First-principles data

[GGA-PBE] InAlO3 (R-3c): formation energy = -2.17 eV/atom
[GGA-PBE] (10-10) wurtzite cadmium selenide surface (P63mc), slab thickness = 14.9 Å (remark: doubtful: it includes the strain energy of another functional's geometry): surface energy = 0.24 J/m2
[HSE06@PBE] Sn3S2Se4 (Cm), nanosheet, 1-layer (remark: doubtful): electron affinity = 4.94 eV
[GGA-PBE] NiN2O6 (Pa-3), neutral N vacancy (VN), 36 atoms/cell: mean outward shift of the defect site's first shell of neighbours = -0.362 Å, largest shift of a host atom = 1.217 Å
[PET-MAD-S 1.6 (machine-learned potential)] PtPdAuIn (Pmm2), (110) surface, 9.5 Å film: surface energy = 1.07 J/m2
[r²SCAN+rVV10] ordered W0.6Mo0.4N (Cm), neutral B interstitial (B_i), 30 atoms/cell: density of states within about 0.4 eV of the Fermi level = 0.386 states/eV per atom
[WC] (1 0 0) TiVO4 surface (P-421m), slab thickness = 6.8 Å (remark: doubtful): density of states within about 0.2 eV of the Fermi level = 0.282 states/eV per atom, spin polarisation near the Fermi level = 76.06 %
[MACE-MPA-0 (machine-learned potential)] Ba4TiNbSn2O12 (I4/mmm): volume = 14.3 Å³/atom
[GGA-PBEsol] (11-20) ferroelectric lithium tantalate surface (R3c), slab thickness = 5.1 Å: surface energy = 1.11 J/m2
[GGA-PBE] Sn3GeO8 (Pmmm), P substituting for O (site 1 of 4), 1 in 16: substitution energy = 5.41 eV
[GGA-PBE] SnGe9Si6 (P3m1), neutral Ge vacancy (site 8 of 9), 48-atom cell: mean outward shift of the defect site's first shell of neighbours = -0.423 Å, largest shift of a host atom = 0.669 Å
[AM05] Mg3Au (P63/mmc), (0001) surface, 17.1 Å film (remark: doubtful: it includes the strain energy of another functional's geometry): surface energy = 0.93 J/m2
[LDA] ordered PbSe0.25S0.75, nanosheet: electron affinity = 3.32 eV
[PBE0@PBE] (1 1 0) cubic boron nitride surface, slab thickness = 10.2 Å: theoretical smallest direct gap = 5.335 eV [lab value: BN (hexagonal (h-BN), P63/mmc): smallest direct gap = 6.45 eV (film, doped, 300 K, photocurrent excitation spectroscopy)]
[vdW-DF-cx] Ta2NbV3N6 (P31m): density of states within about 0.4 eV of the Fermi level = 0.532 states/eV per atom
[GGA-PBEsol] BaSrTi2O6 (BST50) (Pm), Fe incorporated on the Ti sublattice (FeTi), 1/8 substitution: lattice constant a = 3.912 Å, lattice constant b = 7.823 Å, lattice constant c = 3.922 Å, mean distance from the doped site to its 6 nearest neighbours = 1.905 Å, change in volume per atom = -1.699 %
[GGA-PBEsol] ordered Mg0.5Zn0.5Ag3 (P4/mmm): density of states within about 0.4 eV of the Fermi level = 0.282 states/eV per atom
[SevenNet-l3i5+D3(BJ) (machine-learned potential)] LaCuOSe (lanthanum copper oxyselenide) (P4/nmm): volume = 17.5 Å³/atom [lab value: volume = 18.19 Å³/atom (diffraction)]
[WC] (1 1 0) ordered Zr0.5Ti0.5Si2 surface (F222), slab thickness = 8.5 Å (remark: doubtful: it includes the strain energy of another functional's geometry): surface energy = 2.30 J/m2
[r²SCAN] ordered GaSe0.625Te0.375, nanosheet: hole mass (harmonic mean over directions) = 2.242 m_e
[revPBE] NaCl-type thallium iodide, Te incorporated on the I sublattice (TeI), 1/16 substitution (remark: doubtful): net spin moment of the cell = 0.240 μB, largest spin moment on one atom = 0.128 μB
[PET-OMat-S+D3(BJ) (machine-learned potential)] ordered Hf0.75Zr0.25Se2 (C2/m): formation energy = -1.34 eV/atom
[PBE+D3(BJ)] Si2GeN4 (P21/m), S incorporated on the N sublattice (SN) (site 4 of 4), 1/16 substitution: net spin moment of the cell = 1 μB, largest spin moment on one atom = 0.668 μB
[r²SCAN] cotunnite (lead chloride), (0 1 0)-oriented surface, slab thickness = 6.7 Å: mean distance to the nearest neighbour = 2.811 Å, distance between the film's outermost nuclei = 7.007 Å, shortest distance between two atoms = 2.690 Å
[PET-OMat-S (machine-learned potential)] CdAl2O4 (cadmium aluminate) (I41/amd), Cu incorporated on the Cd sublattice (CuCd), 1/4 substitution: substitution energy = 1.36 eV
[GGA-PBEsol] (1 1 0) Heusler NbNi2Al surface, slab thickness = 4.2 Å: work function = 4.56 eV
[HSE06@PBE] (0001) β-silicon nitride surface (P63/m), slab thickness = 7.3 Å: electron affinity = 3.41 eV [lab value: Si3N4 (amorphous): electron affinity = 2.1 eV]
[GGA-PBE] ordered W0.5Mo0.5O3 (Pm), nanosheet, 1-layer: electron effective mass = 0.53 m_e
[r²SCAN] (1 0 0) RuPdGeSi surface (P21), slab thickness = 4.8 Å (remark: doubtful: the cells may differ in a second way, such as a distortion that only some of them made, so their differences needn't come from the stated change): mean distance to the nearest neighbour = 2.347 Å, shortest distance between two atoms = 2.299 Å
[PET-OMat-S (machine-learned potential)] CoPtNi (Imm2), (010) surface, 3.6 Å film: surface energy = 2.19 J/m2
[PBE+D3(BJ)] CaAsTe3 (R-3), nanosheet, N = 2 layers: cleavage energy = 0.31 J/m2
[GGA-PBEsol] (1 0 0) MnCoAs surface (Pmm2), slab thickness = 8.8 Å: work function = 4.28 eV